First-principles data

Calculations on TaNi4Pt (space group F-43m) with r2SCAN yield a magnetic moment of 0.14 μB per atom. With r2SCAN, we obtain for orthorhombic Ti<sub>12</sub>SnBi<sub>3</sub> (space group Pmmm, orthorhombic) a magnetic moment of 0.68 μB per atom. With r2SCAN, we obtain for K2(O2)F2 (space group P21/c) a magnetic moment of 0.17 μB per atom. Calculations on trigonal KScPuCl<sub>6</sub> (space group P-31c, trigonal) with r2SCAN+U yield a magnetic moment of 0.67 μB per atom. With r2SCAN, we obtain for tetragonal Ni<sub>2</sub>Rh<sub>9</sub>Ir (space group P4/mmm, tetragonal) a magnetic moment of 0.00 μB per atom. Calculations on monoclinic iron monoaluminide (FeAl) (space group P2<sub>1</sub>/m, monoclinic) with r2SCAN yield a magnetic moment of 0.00 μB per atom. With r2SCAN, we obtain for monoclinic CaLa<sub>8</sub>Co<sub>2</sub> (space group C2/m, monoclinic) a magnetic moment of 0.00 μB per atom. With r2SCAN, we obtain for tetragonal Sc<sub>5</sub>Mg<sub>4</sub>Ga (space group P4/mmm, tetragonal) a magnetic moment of 0.03 μB per atom. Calculations on orthorhombic MnRhP (space group Pnma, orthorhombic) with r2SCAN yield a magnetic moment of 1.11 μB per atom. In the lab, MnRhP (P-62m) shows a saturation moment per atom of 1.067 μB (single crystal, 2 K, SQUID magnetometry). Calculations on rhombohedral CaLa<sub>2</sub>Pt (space group R3m, rhombohedral) with r2SCAN yield a magnetic moment of 0.03 μB per atom. Calculations on Ce₂USe₄ (space group I4̄2d) with r2SCAN+rVV10 yield a magnetic moment of 0.86 μB per atom. Calculations on La8InBi5 (space group I-4) with r2SCAN+rVV10 yield a magnetic moment of 0.26 μB per atom. With r2SCAN+rVV10, we obtain for monoclinic BaNiCu (space group P2<sub>1</sub>/m, monoclinic) a magnetic moment of 0.00 μB per atom. With r2SCAN, we obtain for tetragonal SrFeSn<sub>3</sub> (space group I4mm, tetragonal) a magnetic moment of 0.38 μB per atom. Calculations on tetragonal YHfIn (space group P4/nmm, tetragonal) with r2SCAN yield a magnetic moment of 0.00 μB per atom. With r2SCAN+U, we obtain for Fe6O7F5 (space group P1) a magnetic moment of 0.06 μB per atom.